Calculations on AuGaSeTe (P4/mmm, tetragonal) with optB88-vdW yield a Fermi velocity averaged over the Fermi surface of 7.078 10⁵ m/s.

Calculations on InAlNSb (R3m, rhombohedral) (+2% biaxial strain in the (0001) plane, other dimensions held) with DFT-r2SCAN (remark: doubtful) yield a Fermi velocity averaged over the Fermi surface of 4.459 10⁵ m/s.

With DFT-PBE, we obtain for HfN (P63/mmc) (-3% biaxial strain in the (0001) plane, other dimensions held) (remark: doubtful) a Fermi velocity averaged over the Fermi surface of 5.279 10⁵ m/s.

Calculations on BaGe (Cmcm, orthorhombic) with DFT (LDA) (remark: doubtful) yield a Fermi velocity averaged over the Fermi surface of 3.421 10⁵ m/s.

With WC, we obtain for PbSnBi2 (P-6m2, hexagonal) a Fermi velocity averaged over the Fermi surface of 7.136 10⁵ m/s.

Calculations on MnTe (P63/mmc) (+2% biaxial strain in the (0001) plane, other dimensions held) with WC yield a Fermi velocity averaged over the Fermi surface of 3.174 10⁵ m/s and a largest single-site spin moment (m_max) of 3.870 μB. As measured, MnTe (P63/mmc) has an ordered moment of 4.62 μB (for Mn, at 2 K, by neutron diffraction, on a single crystal).

With DFT-PBE, we obtain for GePbCSn (P3m1) (+3% biaxial strain in the (0001) plane) (remark: doubtful) a Fermi velocity averaged over the Fermi surface of 3.446 10⁵ m/s.

With DFT-PBE, we obtain for NbZrN2 (P-6m2) (remark: doubtful) a Fermi velocity averaged over the Fermi surface of 4.155 10⁵ m/s.

With DFT-PBEsol, we obtain for AuSn2 (Fm-3m, cubic) (remark: doubtful) a Fermi velocity averaged over the Fermi surface of 9.601 10⁵ m/s.

Calculations on V2MoRu (Fm-3m) (at 4.5 GPa) with SCAN (remark: doubtful) yield a Fermi velocity averaged over the Fermi surface of 3.161 10⁵ m/s.

With DFT-PBEsol, we obtain for Li2CdSn (Fm-3m, cubic) (remark: doubtful) a Fermi velocity averaged over the Fermi surface of 9.499 10⁵ m/s.

With LDA (VWN), we obtain for Ti (P6/mmm) a Fermi velocity averaged over the Fermi surface of 2.351 10⁵ m/s.

With DFT-PBE, we obtain for In2CO (P4/mmm, tetragonal) (-2% biaxial strain in the (001) plane) a Fermi velocity averaged over the Fermi surface of 8.371 10⁵ m/s, an energy difference ΔE with respect to the unstrained lattice of 8.606 meV atom⁻¹ and an average of the two in-plane principal stresses (tension taken as positive) of -5.114 GPa.

Calculations on PbCdTe2 (P4/mmm, tetragonal) with WC yield a Fermi velocity averaged over the Fermi surface of 5.342 10⁵ m/s.

Calculations on NbMo (Pm-3m, cubic) with DFT-PBEsol (remark: doubtful) yield a Fermi velocity averaged over the Fermi surface of 8.557 10⁵ m/s.

With vdW-DF2, we obtain for Sn2GePb (P-4m2, tetragonal) (remark: doubtful) a Fermi velocity averaged over the Fermi surface of 5.732 10⁵ m/s.